First-principles data

When a neutral vacancy on the rhodium sublattice in MgRh4Ge6 (space group I-42m) (33 atoms/cell) is calculated with HSE06, the density of states within about 0.4 eV of the Fermi level is 0.218 states/eV per atom. We ran r2SCAN+SOC on calcium-site scandium in CaPtSiGe2 (space group I4mm) (sublattice concentration 1/5) and found that its substitution energy is 0.81 eV. We ran LDA on the perovskite SrIrO3(100) surface (thickness t = 8.4 Å) (remark: doubtful: the cells may differ in a second way, such as a distortion that only some of them made, so their differences needn't come from the stated change) and found that its density of states within about 0.2 eV of the Fermi level is 0.627 states/eV per atom. We ran PBEsol on a thin (010)-oriented layer of YPtAg (thickness t ≈ 14 Å (ordered-cell indices), Lu substitution at the outermost Y sites) and found that its work function is 2.96 eV. When the Cs3AuGe4(100) surface (space group Pmmn) (thickness t = 7.1 Å) is calculated with HISS, the ionization potential is 2.63 eV. When the RhCo2Ni(100) surface (space group I4/mmm) (thickness t = 7.1 Å) is calculated with r²SCAN, the mean distance to the nearest neighbour is 2.490 Å, the distance between the film's outermost nuclei is 5.455 Å and the shortest distance between two atoms is 2.484 Å. We ran r²SCAN on Hf substituting for Ta in Ta2W2MoN5 (space group P-6m2) (1 in 8) (remark: doubtful: the cells may differ in a second way, such as a distortion that only some of them made, so their differences needn't come from the stated change) and found that its density of states within about 0.4 eV of the Fermi level is 0.281 states/eV per atom. We ran r2SCAN+D3(BJ)-ATM on the VAlF5(001) surface (space group Immm) (thickness t = 7.6 Å) and found that its electron affinity is 4.46 eV. When InAlAsSb (space group R3m) is calculated with HISS, the computed band gap is 0.63 eV. When a two-dimensional crystal of BiSbTe3 (space group R3m) (1L) is calculated with HSE03 (remark: doubtful), the electron affinity is 4.37 eV. We ran LDA on CaAg2Sn (space group Pmmn) and found that its computed band gap is 0.00 eV. When a two-dimensional crystal of Ti2TeSe6 (space group C2/m) (thickness of 2 layers) is calculated with HSE12, the electron affinity is 4.85 eV. We ran SCAN+rVV10 on the InGaSb2(110) surface (space group Pmc21) (thickness t = 7.7 Å) and found that its ionization potential is 4.71 eV. We ran r²SCAN on a neutral vacancy on the tin sublattice (site 5 of 8) in Sn8Ge2S9Se (space group P1) (40-atom supercell, referenced to the pure elements) (remark: doubtful: it includes the strain energy of another functional's geometry) and found that its formation energy is -0.01 eV. When a neutral Te-on-Sb antisite (site 1 of 2) in Ba8Sb5Te (space group I-4) (28-atom cell, from the pure elements) is calculated with PBEsol, the formation energy is -1.88 eV. We ran rMS-RPBEl on chalcopyrite CuInS2 (space group I-42d) (remark: doubtful: it includes the strain energy of another functional's geometry) and found that its formation energy is -0.37 eV per atom. Experimentally, it has a formation enthalpy of -222 kJ/mol (give or take 0.034, from 902 to 1,110 K, by Knudsen-cell mass spectrometry). When Ge2SeTe (space group R3m) is calculated with HSEsol, the computed smallest direct gap is 1.417 eV. We ran r²SCAN on the Pt8PdAl2(001) surface (space group C2/m) (thickness t = 17.8 Å) and found that its mean distance to the nearest neighbour is 2.611 Å, its distance between the film's outermost nuclei is 17.14 Å and its shortest distance between two atoms is 2.505 Å. We ran HSE12s on the (100) surface of Ag2TeS (space group Cmc21) (4.4 Å film) (remark: doubtful: this k-mesh is coarse for a metal) and found that its electron affinity is 3.58 eV. When the (311) surface of CaF2 (space group Fm-3m) (8.2 Å film) is calculated with PET-OMat-S+D3(BJ) (machine-learned potential), the surface energy is 1.18 J/m². When CaF2 (Fm-3m) is measured, the surface energy is 0.45 J/m² (experimental). We ran HSE06 on the TaNbInC(11-20) surface (space group P-6m2) (thickness t = 4.7 Å) (remark: doubtful: it includes the strain energy of another functional's geometry) and found that its surface energy is 2.34 J/m². When Pd2P (space group Fm-3m) is calculated with SCAN+rVV10, the density of states within about 0.4 eV of the Fermi level is 0.656 states/eV per atom. When Al4SnGeTe2 (space group I-4) is calculated with BEEF-vdW, the hole mass (harmonic mean over directions) is 0.178 m_e and the energy of mixing from Al2GeTe and Al2SnTe in the I-42d structure is 6.630 meV/atom. We ran PET-OMat-S (machine-learned potential) on Pd2AuZn (space group P4/mmm) and found that its volume is 15.5 Å³ per atom.